{"formula": "orthorhombic NaCrF3", "sg": "Cmcm", "xc": "DFT-r2SCAN", "total magnetic moment per atom [μ_B/atom]": 0.8}
{"formula": "CdHgZn2S4", "sg": "P3m1", "case": "+1% biaxial strain in the (0001) plane", "xc": "DFT-PBEsol", "electron effective mass m* [mₑ]": 0.10}
{"formula": "orthorhombic Cs2TiCl4Br2", "sg": "Imm2", "xc": "DFT-r2SCAN", "calculated lowest direct bandgap [eV]": 1.968}
{"formula": "hexagonal ReMoTe4", "sg": "P-6m2", "xc": "rev-vdW-DF2", "density ρ [g/cm^3]": 8.587, "average nearest-neighbor distance ⟨dNN⟩ [Å]": 2.718, "lattice parameter a [Å]": 3.593, "lattice parameter c [Å]": 13.71, "mean distance d_avg of the 6 nearest atoms from the Re site [Å]": 2.694}
{"formula": "ZrMo3Te8", "sg": "Pm", "case": "+2.4% uniaxial strain along [001], other dimensions held", "xc": "rVV10", "average nearest-neighbor distance ⟨dNN⟩ [Å]": 2.810, "minimum distance from Mo to its nearest neighbors [Å]": 2.744, "longest Mo bond length in the first coordination shell [Å]": 3.124}
{"formula": "tetragonal Pb2ZrHfO6", "sg": "P4/mmm", "xc": "HSEsol", "calculated band gap [eV]": 3.4}
{"formula": "HfZr2TiO8", "sg": "P-4m2", "case": "at 16 GPa", "xc": "MACE-MPA-0 (machine-learned potential)", "atomic volume [A^3/atom]": 10}
{"formula": "cubic Ge7C", "sg": "P-43m", "case": "(001)-plane biaxial strain: +3%, cell clamped out of plane", "xc": "GFN1-xTB (tight binding)", "calculated band gap [eV]": 0.0}
{"formula": "monoclinic In2B4N3P3", "sg": "Cm", "case": "same cell size and shape as Ga2B4N3P3", "xc": "DFT-PBEsol", "electronic DOS in a window of about ±0.4 eV centered on the Fermi energy [states/eV per atom]": 0.125}
{"formula": "AlGaO3", "sg": "R3c", "case": "-2% biaxial strain in the (11-20) plane", "xc": "DFT-PBEsol", "remark": "without LO-TO splitting", "top zone-centre optical mode [1/cm]": 740}
{"formula": "Cu3SbS4", "sg": "I-43m", "experiment": "Cu3SbS4 (I-42m): highest zone-centre phonon 344 cm⁻¹ (film, Raman)", "xc": "AM05", "remark": "without LO-TO splitting", "top zone-centre optical mode [1/cm]": 363}
{"formula": "NiCoSeTe", "case": "sheet", "xc": "PW91", "electronic DOS in a window of about ±0.2 eV centered on the Fermi energy [states/eV per atom]": 0.941, "spin polarisation of the electronic states near the Fermi level [%]": 32.91, "largest on-site spin moment [μ_B]": 1.241}
{"formula": "Ca2SeSO2", "sg": "R3m", "xc": "SevenNet-l3i5 (machine-learned potential)", "atomic volume [A^3/atom]": 20}
{"formula": "trigonal Hg4Sn2S5Te", "sg": "P3m1", "case": "at 0.5 GPa", "xc": "DFT-r2SCAN", "lattice parameter a [Å]": 4.037, "lattice parameter c [Å]": 19.50, "density ρ [g/cm^3]": 8.007, "average nearest-neighbor distance ⟨dNN⟩ [Å]": 2.804, "minimum distance from Sn to its nearest neighbors [Å]": 2.801, "longest Sn bond length in the first coordination shell [Å]": 3.014}
{"formula": "trigonal zirconium(IV) selenide", "sg": "P-3m1", "case": "[11-20] axis strained uniaxially by -3%", "xc": "GFN1-xTB (tight binding)", "remark": "doubtful: it relaxed to a cell whose proportions differ from the given one's by over 8%", "atomic volume [A^3/atom]": 24}
{"formula": "orthorhombic CaSrSn2O6", "sg": "Amm2", "xc": "MACE-MPA-0 (machine-learned potential)", "remark": "without LO-TO splitting", "top zone-centre optical mode [1/cm]": 734}
{"formula": "hexagonal carborundum", "sg": "P6_3/mmc", "xc": "GFN1-xTB (tight binding)", "relative energy E_rel (reference: R3m structure) [meV per atom]": 195.4}
{"formula": "tetragonal In2PAs", "sg": "P-4m2", "case": "ε = +4.5% along [001], all other strain components zero", "xc": "DFT-HSE06", "calculated lowest direct bandgap [eV]": 0.571}
{"formula": "tetragonal LaCu2Sn2", "sg": "P4/nmm", "case": "[001] axis strained uniaxially by +1.5%", "xc": "DFT-PBE", "strain energy Es [meV per atom]": 1.022, "tension-positive uniaxial stress [GPa]": 1.072}
{"formula": "monoclinic Ti3SiO8", "sg": "P2/m", "case": "(001) in-plane biaxial strain of -2.4%", "xc": "DFT-PBEsol", "longest Ti bond length in the first coordination shell [Å]": 2.012, "strain along the (001) plane normal [%]": 2.707}
{"formula": "rhombohedral AlCu", "sg": "R-3m", "experiment": "AlCu (η, C2/m): density 5.31 g/cm³", "xc": "DFT-PBE", "density ρ [g/cm^3]": 5.366, "average nearest-neighbor distance ⟨dNN⟩ [Å]": 2.569, "lattice parameter a [Å]": 2.787, "lattice parameter c [Å]": 24.99, "mean distance d_avg of the 12 nearest atoms from the Al site [Å]": 2.741}
{"formula": "rhombohedral CdZnTe2", "sg": "R3m", "case": "(0001) in-plane biaxial strain of +1%", "xc": "DFT (LDA)", "electron effective mass m* [mₑ]": 0.07}
{"formula": "monoclinic SnCO4", "sg": "Cc", "case": "(001) in-plane biaxial strain of -1%", "xc": "DFT-PBEsol", "atomic volume [A^3/atom]": 12}
{"formula": "monoclinic Pb5HgSTe5", "sg": "Cm", "xc": "DFT-PBEsol", "mean distance d_avg of the 4 nearest atoms from the Pb site [Å]": 3.079}